DFT results

Within DFT (r2SCAN), Al$_{26}$YbB$_{54}$ [#191] is found to have a mean atomic volume of 8.6 Å^3/atom.
Within r2SCAN+rVV10, SnAu$_4$Cu$_2$Pd$_3$ [#47] is found to have a G of 45 GPa and a tensile modulus of 124 GPa.
Within r2SCAN+rVV10, the (101) surface of W2SiS6 [P2] (remark: may be polar) is found to have a γ$_{surf}$ of 0.82 J/m2.
Cu3HfTa3O12 [R-3] was studied in DFT (r2SCAN), where its G equals 103 GPa and its tensile modulus equals 268 GPa.
GaZnCa$_2$ [#26] was studied in DFT (r2SCAN), where its net spin moment equals 0.00 μB/atom.
Within r2SCAN+rVV10, TlHo$_3$As$_4$O$_{16}$ [#59] is found to have an effective mass of electrons of 0.58 mₑ.
VAl$_2$Li$_2$O$_5$ [#12] was studied in r2SCAN+U, where its mean atomic volume equals 8.5 Å^3/atom.
InAgSeS [#24] was studied in r2SCAN+rVV10, where its E$_{form}$ equals -0.53 eV atom⁻¹.
the (10$\bar{1}$4) lithium niobate-type TiMgO$_3$ surface was studied in DFT (r2SCAN), where its γ$_{surf}$ equals 1.49 J/m2.
BaTb2Se4 [Pnma] was studied in DFT (r2SCAN), where its mean atomic volume equals 29.3 Å^3/atom.
Within DFT (r2SCAN), HfBeTe [#129] is found to have a calculated electronic band gap of 0.00 eV.
Be$_{13}$Se$_{15}$ [#59] was studied in hybrid DFT (HSE06), where its calculated lowest direct bandgap equals 0.96 eV.
In$_3$KAs$_2$Se$_2$ [#119] was studied in r2SCAN+rVV10, where its compression modulus equals 40 GPa.
Within r2SCAN+rVV10, As$_2$S$_9$ [#155] is found to have an E$_{form}$ of 0.00 eV atom⁻¹.
TiCrNaO$_4$ [#14] was studied in DFT (r2SCAN), where its max. atomic moment equals 2.39 μB, its magnetisation μ$_{0M}$ equals 0.00 T and its energy of the lowest non-ferromagnetic order relative to the ferromagnetic state equals -2 meV per magnetic atom.
Within r2SCAN+rVV10, CdAl2GeAs4 [I-42m] is found to have an E$_{form}$ of -0.36 eV atom⁻¹.
Within r2SCAN+rVV10, Ga$_3$In$_2$Sb$_3$As$_2$ [#44] is found to have a net spin moment of 0.00 μB/atom.
Sn$_5$InCd$_5$Ag$_{12}$GdTe$_{12}$Se$_{12}$ [#5] was studied in r2SCAN+rVV10, where its theoretical density equals 6.01 g/cm3, its ΔE vs. competing phases equals 75 meV per atom and its energy of cohesion equals 3.09 eV atom⁻¹.
Within DFT (r2SCAN), a neutral missing Cd atom in CdNa$_2$O$_2$ [#15] is found to have a total magnetic moment change ΔM upon vacancy formation of 2 μB.
Sc2TeS [R3m] was studied in r2SCAN+rVV10, where its net spin moment equals 0.00 μB/atom.
In$_3$AuAg$_2$O$_6$ [#12] was studied in hybrid DFT (HSE06), where its calculated electronic band gap equals 1.36 eV.
Within r2SCAN+rVV10, tetragonal SrTiO3 [I4/mcm] is found to have a mean atomic volume of 11.8 Å^3/atom. When it is measured, the volume is 11.84 Å³/atom (diffraction).
Al3CuSm [P4/nmm] was studied in DFT (r2SCAN), where its theoretical density equals 5.29 g/cm3, its ΔE vs. competing phases equals 36 meV per atom and its Fermi-level density of states equals 0.25 per eV per atom.
Al$_3$Ni$_{20}$B$_6$ [#225] was studied in DFT (r2SCAN), where its mean atomic volume equals 9.6 Å^3/atom.